Computed values

Li6UO6 in R-3m
functional: r2SCAN
remark: without LO-TO splitting
highest Γ-point phonon frequency: 719 cm^-1

barium metaborate in #161
functional: HSE06
remark: without LO-TO splitting
highest Γ-point phonon frequency: 1565 cm^-1

lithium tetraiodozincate in #31
functional: r²SCAN+rVV10
remark: without LO-TO splitting
highest Γ-point phonon frequency: 314 cm^-1

LiCuSb₂S₄ in #11
functional: r²SCAN+rVV10
remark: without LO-TO splitting
highest Γ-point phonon frequency: 423 cm^-1

silver tetraiodobismuthate in #74
functional: r²SCAN+rVV10
remark: without LO-TO splitting
highest Γ-point phonon frequency: 136 cm^-1

Na3Pb2Cl7 in Cm
functional: PBEsol
remark: without LO-TO splitting
highest Γ-point phonon frequency: 226 cm^-1

CsAuF₂ in #123
functional: r2SCAN
remark: without LO-TO splitting
highest Γ-point phonon frequency: 524 cm^-1

Li₃Sc(BO₃)₂ in #2
functional: PBEsol
remark: without LO-TO splitting
highest Γ-point phonon frequency: 1231 cm^-1

K₃TlF₄ in #221
functional: LDA
remark: without LO-TO splitting
highest Γ-point phonon frequency: 197 cm^-1

RbPdPS₄ in #140
functional: r²SCAN+rVV10
remark: without LO-TO splitting
highest Γ-point phonon frequency: 588 cm^-1

silver(I) tricyanomethanide in #11
functional: r²SCAN+D4
remark: without LO-TO splitting
highest Γ-point phonon frequency: 2286 cm^-1

fluorite-type barium difluoride
functional: r2SCAN
remark: without LO-TO splitting
highest Γ-point phonon frequency: 243 cm^-1
expt.: highest zone-centre phonon 240.9 cm⁻¹ (fluorite, single crystal, 300 K, Raman spectroscopy)

LiSc(CN₂)₂ in #10
functional: r²SCAN+D4
remark: without LO-TO splitting
highest Γ-point phonon frequency: 2091 cm^-1

Cs₄BaI₆ in #139
functional: r²SCAN+rVV10
remark: without LO-TO splitting
highest Γ-point phonon frequency: 96 cm^-1

GePSeS2 in P21/c
functional: r²SCAN+D4
remark: without LO-TO splitting
highest Γ-point phonon frequency: 582 cm^-1

BeBrCl in #25
functional: r²SCAN+rVV10
remark: without LO-TO splitting
highest Γ-point phonon frequency: 615 cm^-1

silver metaantimonate in #227
functional: r2SCAN
remark: without LO-TO splitting
highest Γ-point phonon frequency: 824 cm^-1

Li2CdBr4 in I-42m
functional: r²SCAN+rVV10
remark: without LO-TO splitting
highest Γ-point phonon frequency: 340 cm^-1

sulvanite-type copper tantalum selenide
functional: r²SCAN+rVV10
remark: without LO-TO splitting
highest Γ-point phonon frequency: 280 cm^-1

lanthanum copper oxysulfide in #129
functional: r²SCAN+rVV10
remark: without LO-TO splitting
highest Γ-point phonon frequency: 473 cm^-1

Li₂MgGeS₄ in #31
functional: r2SCAN
remark: without LO-TO splitting
highest Γ-point phonon frequency: 419 cm^-1

lanthanum tantalum oxynitride in #5
functional: r2SCAN
remark: without LO-TO splitting
highest Γ-point phonon frequency: 959 cm^-1

Al(SCN)S in #31
functional: r²SCAN+rVV10
remark: without LO-TO splitting
highest Γ-point phonon frequency: 2096 cm^-1

NaAsTe₂ in #166
functional: r2SCAN
remark: without LO-TO splitting
highest Γ-point phonon frequency: 192 cm^-1

Cs₂KCa₂F₇ in #139
functional: HSE06
remark: without LO-TO splitting
highest Γ-point phonon frequency: 441 cm^-1

WO₂(SO₄) in #7
functional: r²SCAN+D4
remark: without LO-TO splitting
highest Γ-point phonon frequency: 1446 cm^-1

Li₃AlW₂O₉ in #158
functional: r2SCAN
remark: without LO-TO splitting
highest Γ-point phonon frequency: 935 cm^-1

Cs₂Ni₃Se₄ in #69
functional: r²SCAN+rVV10
remark: without LO-TO splitting
highest Γ-point phonon frequency: 302 cm^-1

AlO(CNO) in #59
functional: r²SCAN+D4
remark: without LO-TO splitting
highest Γ-point phonon frequency: 2278 cm^-1

LuBeF5 in P4/n
functional: r2SCAN
remark: without LO-TO splitting
highest Γ-point phonon frequency: 816 cm^-1

NaLuTe2 in R-3m
functional: r²SCAN+rVV10
remark: without LO-TO splitting
highest Γ-point phonon frequency: 165 cm^-1

KF₃ in #140
functional: r²SCAN+rVV10
remark: without LO-TO splitting
highest Γ-point phonon frequency: 503 cm^-1